DFT results

GGA-PBEsol predicts that a (100) film of FeSb2O6 (about 9 Å thick, with S for the outermost O) has a mean NN distance of 2.029 Å, a z_max − z_min of the atomic positions of 10.25 Å and a distance from a substituted site to the nearest host atom in the film of 2.210 Å.
OFR2 predicts that the Ge2Si2C (100) surface (#44) (d_slab = 7.1 Å) (remark: doubtful: it includes the strain energy of another functional's geometry) has a surface energy of 1.27 J m-2.
LDA+U predicts that CsCaMnCl6 (C2) has a largest atomic spin magnetic moment of 3.935 μB.
MS-PBEl predicts that neutral In(i) in Ca2AgIn5 (#139) (32-atom simulation cell) has a density of states within about 0.4 eV of the Fermi energy of 0.412 states/eV per atom.
r²SCAN predicts that D019 MoIr3 has a V/N of 14.4 Å³ per atom. In experiments on it, the volume is 14.29 Å³/atom (diffraction).
HISS predicts that the (11-20) surface of Na3LaCl6 (R-3) (7.0 Å film) has a theoretical direct band gap of 6.868 eV.
PET-OMat-S (machine-learned potential) predicts that vanadium at the Mn position in Mn2FeGe (#123) (substitution level 1/16) has a ΔE_sub of -0.15 eV.
r²SCAN gives a (110)-oriented slab of GdPdBi (around 12 angstroms thick, outermost gadolinium swapped out for yttrium) a net magnetization of 1.40 μB/atom.
MACE-MPA-0 (machine-learned potential) gives Rh substituting for Co (next to 6 Co, 3 Cu and 3 Ni) in Co4NiCu (R3) (1 in 16) a ΔE_sub of 0.08 eV.
HSE predicts that Ir substituting for Cu in Cu3Sn (P63/mmc) (1 in 18) (remark: doubtful) has a ΔE_sub of -0.04 eV.
HSE gives a neutral Cd vacancy (site 3 of 5) in Cd5Zn2S7 (Cm) (28-atom cell, from the pure elements) (remark: doubtful: it includes the strain energy of another functional's geometry) a defect formation energy of 5.21 eV.
SOGGA11 gives neutral V(Mo) in Hf2MoGa5 (#139) (32-atom simulation cell) a density of states within about 0.4 eV of the Fermi energy of 0.449 states/eV per atom.
HSE predicts that the Ca2RuH6 (111) surface (#225) (d_slab = 16.4 Å) has an electron affinity (EA) of 0.90 eV.
HSE predicts that the BaC2 (010) surface (#15) (d_slab = 7.1 Å) has a mean NN distance of 1.768 Å, a separation of the film's two opposite outermost atomic planes of 5.038 Å and a minimum interatomic distance of 1.250 Å.
EV93 gives the Cs5F4Cl (100) surface (#12) (d_slab = 12.5 Å) an IP of 4.23 eV.
GGA-PBEsol gives a (001)-oriented slab of FeRh2Al8 (approximately 11 Å thick, indexed in the ordered unit cell, with Si on the outermost Al sites) an E_vac − EF of 4.49 eV.
DFT-LDA predicts that TaWMo2Ge4Si4 (#44) has a density of states within about 0.4 eV of the Fermi energy of 0.279 states/eV per atom.
HSE gives the Rh8Co (110) surface (#139) (d_slab = 11.3 Å) (remark: not the ground state; doubtful: the run may have ended in a false, metastable or unconverged electronic or spin state) an E_vac − EF of 4.54 eV.
BEEF-vdW predicts that the CaPtGa2 (001) surface (#63) (d_slab = 3.5 Å) (remark: doubtful: it includes the strain energy of another functional's geometry) has a surface energy of 0.96 J m-2.
r²SCAN predicts that Sc(Ti) (site 2 of 2) in Sr2Ti3O8 (#12) (substitution level 1/6) has an a of 11.80 Å, a unit-cell parameter b of 6.204 Å, a lattice constant c of 5.161 Å, an avg. dopant–NN distance (6 neighbors) of 2.109 Å and a volume change per atom of 2.320 %.
HSE12s+SOC gives ScZrZn2 (#225) a theoretical bandgap energy of 0.00 eV.
r²SCAN gives neutral V(Pt) (site 2 of 3) in Pt3PdNi7 (#1) (33-atom simulation cell) an average outward breathing displacement of the defect's nearest neighbours of -0.061 Å and a largest displacement of a host atom of 0.094 Å.
HSE gives Li(Cu) (site 2 of 3) in Ca2MgCu4Ga3 (#21) (substitution level 1/12) a density of states within about 0.4 eV of the Fermi energy of 0.385 states/eV per atom.
r²SCAN gives Sb(Mo) in TaMoN (#129) (25% Sb doping) an a of 3.010 Å, a lattice constant c of 8.650 Å, a d_avg (doped site to nearest atom) of 2.773 Å and a volume change per atom of 5.930 %.
DFT-LDA predicts that S(Cl) in Cs2OsO2Cl4 (#139) (25% S doping) has a M_tot per cell of 1 μB and a largest atomic spin magnetic moment of 0.336 μB.
DFT-LDA gives the VO2 (100) surface (#87) (d_slab = 10.0 Å) an E_vac − EF of 5.72 eV. As measured, VO2 (P21/c) has a work function of 4.81 eV.
r²SCAN gives Cr(Ti) in macedonite (PbTiO3) (substitution level 1/8) (remark: doubtful) a largest atomic spin magnetic moment of 1.716 μB.
HSE predicts that Si(Ge) in Ni5Ge3 (#193) (substitution level 1/12) has a density of states within about 0.4 eV of the Fermi energy of 0.254 states/eV per atom.
HSE gives the ZrGaSe (100) surface (#129) (d_slab = 3.7 Å) a theoretical bandgap energy of 0.00 eV.
r²SCAN+rVV10 predicts that Ni substituting for Cu in chalcopyrite CuAlSe2 (I-42d) (1 in 16) has a M_tot per cell of 1 μB and a largest atomic spin magnetic moment of 0.898 μB.
HSE predicts that NiBiO4 (I41md) (remark: doubtful: it includes the strain energy of another functional's geometry) has an E_form of -0.77 eV atom⁻¹.
HISS predicts that the Cu5In (10-10) surface (#189) (d_slab = 11.9 Å) has a theoretical bandgap energy of 0.00 eV.